PBE run on CrMoO₄ in Cmmm, orthorhombic, (100) slab, 13.0 Å thick film (remark: not the ground state) finished: work function = 5.65 eV
optB86b-vdW run on WGeSi in I4mm, (110) surface, 13.9 Å film finished: work function = 4.56 eV
PBEsol run on BaPSe₃ in P2₁/c, monoclinic, (010) slab, 16.3 Å thick film finished: work function = 4.36 eV
PBE run on niobium diselenide in P6₃/mmc, hexagonal, 2D slab, layer count 1 finished: work function = 5.53 eV; vs observed: NbSe2 (P63/mmc): work function 5.9 eV
PBEsol run on CGeSi₂ in P3m1, trigonal, (112̄0) slab, 3.4 Å thick film finished: work function = 4.54 eV
r²SCAN run on FeNi in Pmma, orthorhombic, (001) slab, 12.9 Å thick film finished: work function = 4.60 eV
PBEsol run on L12 FeNi₃ in Pm3̄m, cubic, (111) slab, 6.0 Å thick film finished: work function = 5.18 eV
PBE run on CNNb₂ in P4/mmm, tetragonal, (110) slab, 6.6 Å thick film finished: work function = 3.40 eV
PBE run on La₂Sb in I4/mmm, tetragonal, (100) slab, 4.7 Å thick film finished: work function = 2.73 eV
SCAN run on GeSSe, I_Se defect in a sheet, 1 out of 12 (remark: doubtful) finished: work function = 5.89 eV
PBEsol run on As₂CaPd₂ in I4/mmm, tetragonal, (100) slab, 8.6 Å thick film finished: work function = 4.19 eV
r2SCAN+rVV10 run on NiSb2 in Pnnm, (001) surface, 9.7 Å film finished: work function = 4.76 eV
LDA run on tin, slab model of the (111) surface, ~8 Å thick, outermost Sn replaced by Ge (remark: doubtful) finished: work function = 4.33 eV
r²SCAN run on HfNZr in Cmmm, orthorhombic, (100) slab, 11.2 Å thick film finished: work function = 3.58 eV
r²SCAN run on Cu2Sb, (001) film, about 12 Å thick finished: work function = 4.71 eV
LDA run on Al₂CuMg in Cmcm, orthorhombic, (001) slab, 14.1 Å thick film finished: work function = 4.42 eV
PBE run on Bi₂GeTe₄, Bi_Te⁰ defect (next to 3 Ge) in a sheet, +1% in-plane biaxial strain, 28-atom supercell (remark: doubtful) finished: work function = 4.76 eV
PBEsol run on CeHfN₂, slab model of the (110) surface, slab thickness ca. 7 Å, Miller indices {100} in the underlying cubic lattice, Lu substitution at the outermost Ce positions (remark: doubtful) finished: work function = 2.41 eV
r2SCAN+D3(BJ) run on α-strontium disilicide, (001) slab, 6.6 Å thick film finished: work function = 3.44 eV
r²SCAN run on SnTe2 in Pa-3, (001) surface, 3.7 Å film (remark: doubtful) finished: work function = 4.10 eV
revPBE run on Pt2GeSi in Pmc21, (010) surface, 11.9 Å film finished: work function = 4.39 eV
PW91 run on FeB-type titanium monosilicide in Pnma, orthorhombic, (100) slab, 9.8 Å thick film finished: work function = 2.73 eV
PBEsol run on palladium silicide in P6̄2m, hexagonal, (101̄0) slab, 22.4 Å thick film finished: work function = 4.82 eV; vs observed: Pd2Si (P-62m): work function 5.1 eV (approximate mid-value of reported values)
PBE run on PtCuAl4 in I422, (100) surface, 6.1 Å film finished: work function = 4.15 eV
optB88-vdW run on FeMn₃Te₄ in P3̄m1, trigonal, (101̄0) slab, 3.5 Å thick film finished: work function = 4.55 eV
RPBE run on AuGa in Pnma, orthorhombic, (010) slab, 5.6 Å thick film finished: work function = 4.11 eV
PBEsol run on ε-tantalum nitride in P6̄2m, hexagonal, (101̄0) slab, 7.5 Å thick film finished: work function = 4.38 eV; vs observed: TaN (phase not stated): work function 4.3 eV (film, approximate, gate metal)
LDA run on HfS₂Se₂Ti in Cm, monoclinic, 2D slab, 2-layer-thick film (remark: doubtful) finished: work function = 5.72 eV
r²SCAN run on Au5CuSn6 in P-3m1, (10-10) surface, 3.7 Å film finished: work function = 4.47 eV
PBE run on Cl₇FY₈, 2D slab (remark: doubtful) finished: work function = 4.62 eV
PBE run on beta-nickel monoaluminide, (110) slab, 14.3 Å thick film finished: work function = 4.76 eV; vs observed: work function 4.81 eV (CsCl structure (B2), (110) face, photoemission low-energy cutoff)
LDA run on Pt2Mo-type Ni₂V in Immm, orthorhombic, (010) slab, 8.8 Å thick film finished: work function = 4.75 eV